Calculations on Y_Li (q = 0) in YLiF4 in I41/a, #88 (24 atoms/cell) with r2SCAN-L yield a computed maximum bandgap in the neighbourhood of the Fermi energy of 5.692 eV and a computed energy separation between the highest filled and lowest empty states of 1.504 eV. When undoped YLiF4 (scheelite, I41/a) is measured, the band gap is 10.0 eV.
With r2SCAN+D4, we obtain for As_P (q = 0) in GaIn3P2As2 in Fmm2, #42 (32 atoms/cell) a computed maximum bandgap in the neighbourhood of the Fermi energy of 0.660 eV and a computed energy separation between the highest filled and lowest empty states of 0.660 eV.
Calculations on Va_Pt (q = 0) in a sheet of Ge2PtS2Te2 (35 atoms/cell) with r2SCAN yield a computed maximum bandgap in the neighbourhood of the Fermi energy of 0.586 eV and a computed energy separation between the highest filled and lowest empty states of 0.586 eV.
With HSE06, we obtain for Ca_Ag in GaZn2AgO4 in I-42m, #121 (substituted fraction x = 1/4) a computed maximum bandgap in the neighbourhood of the Fermi energy of 1.395 eV and a computed energy separation between the highest filled and lowest empty states of 0.000 eV.
Calculations on FeCl4 in Cmmm, #65 with HISS yield a computed maximum bandgap in the neighbourhood of the Fermi energy of 1.011 eV, a computed energy separation between the highest filled and lowest empty states of 1.011 eV and a largest on-site spin moment of 2.399 μB.
Calculations on LiSO3F in C2/m, #12 with HSE06 yield a computed maximum bandgap in the neighbourhood of the Fermi energy of 8.157 eV and a computed energy separation between the highest filled and lowest empty states of 8.157 eV.
With PBEsol, we obtain for CaGe2O5 in Pbam, #55 a computed maximum bandgap in the neighbourhood of the Fermi energy of 3.007 eV and a computed energy separation between the highest filled and lowest empty states of 3.007 eV.
With HSE06, we obtain for Ir_Ge in stannite ZnCu2GeSe4 (substituted fraction x = 1/4) a computed maximum bandgap in the neighbourhood of the Fermi energy of 0.535 eV and a computed energy separation between the highest filled and lowest empty states of 0.000 eV. In experiments on undoped ZnCu2GeSe4 (phase not stated), the band gap is 1.6 eV (direct).
Calculations on Zn substituting for Al (site 2 of 4) in Al2TeSe in P3m1 (1 in 16) with DD-PBE0 yield a computed maximum bandgap in the neighbourhood of the Fermi energy of 0.942 eV and a computed energy separation between the highest filled and lowest empty states of 0.000 eV.
Calculations on U-site vanadium in UCs2S4 in I4/mmm, #139 (substituted fraction x = 1/5) with r2SCAN yield a computed maximum bandgap in the neighbourhood of the Fermi energy of 0.284 eV and a computed energy separation between the highest filled and lowest empty states of 0.278 eV.
Calculations on Cu_Te (q = 0) in VCu3Se2Te2 in Cmm2, #35 (32 atoms/cell) with HSE06 (remark: doubtful) yield a computed maximum bandgap in the neighbourhood of the Fermi energy of 1.092 eV.
With PBEsol, we obtain for β-BeO a computed maximum bandgap in the neighbourhood of the Fermi energy of 7.088 eV and a computed energy separation between the highest filled and lowest empty states of 7.088 eV. Measurements on BeO (P63mc) find a band gap of 10.6 eV.
With r2SCAN0, we obtain for Tl_In in TaInMn2O6 in R3, #146 (substituted fraction x = 1/4) a computed maximum bandgap in the neighbourhood of the Fermi energy of 3.968 eV, a computed energy separation between the highest filled and lowest empty states of 3.968 eV, a total magnetization of the cell of 0.000 μB and a largest on-site spin moment of 4.435 μB.
With DD-r2SCANH, we obtain for ZnGeO3 in Pnma a computed maximum bandgap in the neighbourhood of the Fermi energy of 4.948 eV and a computed energy separation between the highest filled and lowest empty states of 4.948 eV.
With HSE06, we obtain for CsPbBr3 in R-3c a computed maximum bandgap in the neighbourhood of the Fermi energy of 2.580 eV and a computed energy separation between the highest filled and lowest empty states of 2.580 eV.
With HSE06, we obtain for ScAlN2 in C2/m a computed maximum bandgap in the neighbourhood of the Fermi energy of 1.934 eV and a computed energy separation between the highest filled and lowest empty states of 1.934 eV.
Calculations on a neutral In-on-Ga antisite (site 1 of 2) in InGaBAs3 in P1 (24-atom cell) with HISS yield a computed maximum bandgap in the neighbourhood of the Fermi energy of 0.896 eV and a computed energy separation between the highest filled and lowest empty states of 0.896 eV.
With r2SCAN+D3(BJ), we obtain for Cl substituting for S (next to 2 Cu and 1 V) in RbCu2VS4 in Ama2 (1 in 16) a computed maximum bandgap in the neighbourhood of the Fermi energy of 0.518 eV and a computed energy separation between the highest filled and lowest empty states of 0.518 eV. As measured, undoped RbCu2VS4 (Ama2) has a band gap of 1.45 eV (optical measurement).
With B1WC, we obtain for Ge_B in Ba2BO3Br in P-3m1, #164 (substituted fraction x = 1/6) a computed maximum bandgap in the neighbourhood of the Fermi energy of 2.158 eV, a computed energy separation between the highest filled and lowest empty states of 1.844 eV, a total magnetization of the cell of 1 μB and a largest on-site spin moment of 0.291 μB.
Calculations on MgZn3Si2O8 in Imm2 with PBEsol+D3(BJ) yield a computed maximum bandgap in the neighbourhood of the Fermi energy of 2.312 eV and a computed energy separation between the highest filled and lowest empty states of 2.312 eV.
With PBE0-1/3, we obtain for Ge-site vanadium (site 2 of 2) in SnGe3O8 in C2/m, #12 (substituted fraction x = 1/9) a computed maximum bandgap in the neighbourhood of the Fermi energy of 5.115 eV, a computed energy separation between the highest filled and lowest empty states of 5.115 eV, a total magnetization of the cell of 1 μB and a largest on-site spin moment of 0.872 μB.
Calculations on MgNiP2O7 in C2 with r2SCAN yield a computed maximum bandgap in the neighbourhood of the Fermi energy of 2.958 eV.
Calculations on triclinic Mo2Ag2O7 with PBEsol yield a computed maximum bandgap in the neighbourhood of the Fermi energy of 1.220 eV and a computed energy separation between the highest filled and lowest empty states of 1.220 eV. When Mo2Ag2O7 (P-1) is measured, the band gap is 2.63 eV (diffuse reflectance).
Calculations on 2H delafossite AlAgO2 with DD-r2SCANH yield a computed maximum bandgap in the neighbourhood of the Fermi energy of 3.384 eV and a computed energy separation between the highest filled and lowest empty states of 3.384 eV. Experimentally, AlAgO2 (orthorhombic β, Pna21) has a band gap of 2.95 eV.
Calculations on SnSi7Ge8 in Amm2, #38 with GW (G₀W₀@r2SCAN) yield a computed maximum bandgap in the neighbourhood of the Fermi energy of 0.858 eV and a computed energy separation between the highest filled and lowest empty states of 0.858 eV.
With r2SCAN+SOC, we obtain for Zn4STe3 in Amm2, #38 a computed maximum bandgap in the neighbourhood of the Fermi energy of 0.728 eV and a computed energy separation between the highest filled and lowest empty states of 0.728 eV.
Calculations on Se_S in CuBaAsS4 in I-4, #82 (dopant: Se, 25%) with WC yield a computed maximum bandgap in the neighbourhood of the Fermi energy of 1.071 eV and a computed energy separation between the highest filled and lowest empty states of 1.071 eV.
Calculations on C_O (4-fold site) in high-pressure clinoenstatite (MgSiO3) in C2/c, #15 (substituted fraction x = 1/24) with DD-r2SCANH yield a computed maximum bandgap in the neighbourhood of the Fermi energy of 6.019 eV, a computed energy separation between the highest filled and lowest empty states of 6.019 eV, a total magnetization of the cell of 2 μB and a largest on-site spin moment of 0.999 μB. As measured, undoped MgSiO3 (enstatite, Pbca) has a band gap of 8.8 eV (300 K, normal-incidence specular reflectance).
Calculations on a neutral Sc vacancy in ScInN2 in P-4m2 (32-atom cell) with M11 yield a computed maximum bandgap in the neighbourhood of the Fermi energy of 4.407 eV, a computed energy separation between the highest filled and lowest empty states of 4.407 eV, a total magnetization of the cell of 3 μB and a largest on-site spin moment of 0.479 μB.
With HSE06, we obtain for Cd3MgSeTe3 in Amm2, #38 a computed maximum bandgap in the neighbourhood of the Fermi energy of 1.550 eV and a computed energy separation between the highest filled and lowest empty states of 1.550 eV.
Calculations on S_Se in Ag2BeGeSe4 in I-4, #82 (substituted fraction x = 1/16) with PBEsol0 yield a computed maximum bandgap in the neighbourhood of the Fermi energy of 2.296 eV and a computed energy separation between the highest filled and lowest empty states of 2.296 eV.
With HSE12s, we obtain for Ra2CaSeO6 in Fm-3m a computed maximum bandgap in the neighbourhood of the Fermi energy of 4.223 eV and a computed energy separation between the highest filled and lowest empty states of 4.223 eV.